Computed values

PBE+U predicts that K2Co3ZrF12 (R-3m) has a volume of 17.3 A^3/atom.

DFT-PBEsol gives Hf3GeO8 (Pmm2) (at 12 GPa) a unit cell dimension a of 3.443 angstrom, a lattice parameter b of 6.900 angstrom, a c lattice constant of 5.102 angstrom, a density of 10.09 g/cm^3, an average nearest-neighbor distance of 1.939 angstrom and a shortest center-to-vertex distance in the Ge coordination polyhedron of 1.835 angstrom.

DFT-PBE predicts that Tb2Co3Si5 (C2/c) has a unit cell dimension a of 10.78 angstrom, a lattice parameter b of 11.44 angstrom, a c lattice constant of 5.513 angstrom and a ∠(a, c) of the conventional cell of 118.7 degrees. Experimentally, Tb2Co3Si5 (C2/c) has a = 10.743, b = 11.435, c = 5.497 Å (diffraction, on the paper's own axes).

DFT (r2SCAN) predicts that Zn4S3O (Cm) (remark: doubtful: it includes the strain energy of another functional's geometry) has an E_f of -1.07 eV per atom.